DFT-r2SCAN predicts that orthorhombic Ca₅Zn₆ (No. 65) has a net moment of 0.00 μB/atom.
DFT-HSE06 gives trigonal Al₂WO₆ (No. 162) a theoretical band gap of 3.80 eV.
HSE06+D3 predicts that orthorhombic zinc silicon nitride (No. 33) has an energy of formation of -0.98 eV/atom.
DFT-r2SCAN predicts that orthorhombic Pt₃₁AuS₃₂ (No. 71) has a shear modulus of 34 GPa and a Young's modulus of 95 GPa.
PBE0 gives monoclinic Ga₂Si₂O₇ (No. 14) a net moment of 0.00 μB/atom.
DFT-r2SCAN predicts that tetragonal CuRhSnS₄ (211) (No. 91) has a surface energy of 0.73 J/m2.
r2SCAN+rVV10 gives chalcopyrite silver aluminium diselenide (No. 122) a density of 5.01 g/cm³, an energy above competing phases of -40 meV/atom and a cohesive energy of 3.79 eV/atom. In experiments on it, the density is 5.07 g/cm³ (chalcopyrite, X-ray).
DFT-r2SCAN predicts that MgAs2O4 (P42/mbc) has an energy of formation of -1.82 eV/atom.
r2SCAN+rVV10 gives cubic Cd₂₄Be₇GaSe₃₂ (No. 215) (remark: the magnetic order is undecided) a largest atomic moment of 0.06 μB, a magnetisation of 0.00 T and a size of the spin polarisation at Fermi level of 23 %.
DFT-r2SCAN gives tetragonal TiPt₈ (110) (No. 139) a surface energy of 1.90 J/m2.
DFT-r2SCAN predicts that trigonal CoCu₃Ga₆ (No. 156) has a density of 7.74 g/cm³, an energy above competing phases of 18 meV/atom, a cohesive energy of 3.47 eV/atom and a states at Fermi level of 0.23 per eV per atom.
HSEsol gives hexagonal Sn₆SiO₈ (No. 186) a volume of 17.7 Å³/atom. Experiment gives it a volume of 18.77 Å³/atom (diffraction).
the study of a defect (r2SCAN, against HSE06's band edges, with one trapped carrier's self-interaction removed) gives sodium at an interstitial site in rhombohedral lanthanum aluminium oxide a defect's formation energy in mid-gap, under the growth that favours it of 4.38 eV and an interstitial's formation energy in mid-gap, from its element of 4.38 eV.
G0W0 with the Bethe-Salpeter equation (from r2SCAN) gives rhombohedral Sc₃InS₆ (No. 146) an energy of the lowest direct exciton by G0W0 and the Bethe-Salpeter equation of 2.93 eV and a theoretical binding energy of the exciton that the optical gap counts of 0.21 eV.
DFT-r2SCAN predicts that trigonal Y₄ZrSi₃ (No. 162) has a mean energy of a set of vacancies of 1.89 eV.
DFT-r2SCAN predicts that cubic hafnium(IV) sulfide (HfS₂) (No. 227) has a net moment of 0.00 μB/atom.
r2SCAN+rVV10 gives rhombohedral Ba₂Ni₂Ir (No. 166) an energy of formation of -0.14 eV/atom.
DFT-r2SCAN predicts that monoclinic Zr₂CoNi₆ (No. 12) has a shear modulus of 75 GPa and a Young's modulus of 199 GPa.
DFT-r2SCAN predicts that the (110) surface of Pd2Bi (I4/mmm) has a surface energy of 0.70 J/m2.
DFT-r2SCAN gives orthorhombic TiMoGe (No. 62) a bulk modulus of 185 GPa.
r2SCAN+rVV10 predicts that tetragonal Zn₂TeSe (No. 115) has a bulk modulus of 59 GPa.
DFT-PBEsol predicts that the (011) surface of Mo2NiB2 (Immm) (no spin) has a surface energy of 3.66 J/m2.
DFT-HSE06 gives La2MgO4 (Cmce) a volume of 13.7 Å³/atom.
DFT-r2SCAN gives cubic AuBiAs (No. 198) a bulk modulus of 84 GPa.
DFT-r2SCAN predicts that a neutral zinc monovacancy in cubic Mg₃ZnN (No. 221) (Zn-rich conditions) has a defect formation energy of 0.62 eV.
DFT-r2SCAN predicts that monoclinic LaY₃S₆ (No. 11) has a density of 4.12 g/cm³, an energy above competing phases of -11 meV/atom and a cohesive energy of 5.86 eV/atom.
DFT-r2SCAN gives rhombohedral Sb₄Te₂Se (No. 166) a bulk modulus of 24 GPa.
DFT-r2SCAN gives a neutral indium monovacancy in tetragonal Cu₉In₁₁Se₂₀ (No. 82) (In-rich conditions) a defect formation energy of -1.55 eV.
DFT-r2SCAN gives SnVO4 (I41md) a bulk modulus of 206 GPa.
r2SCAN+rVV10 predicts that orthorhombic SrLaAl₃O₇ (No. 35) has a density of 4.31 g/cm³, an energy above competing phases of 15 meV/atom and a cohesive energy of 6.60 eV/atom.
DFT-r2SCAN predicts that rhombohedral Sr₇MgMn₄Fe₄O₂₄ (10-11) (No. 160) has a surface energy of 1.08 J/m2.
HSEsol gives triclinic PbMg₈Hg₃Se₁₂ (No. 1) a theoretical band gap with spin-orbit coupling of 1.49 eV, a density of 4.94 g/cm³ and an energy above competing phases of 60 meV/atom.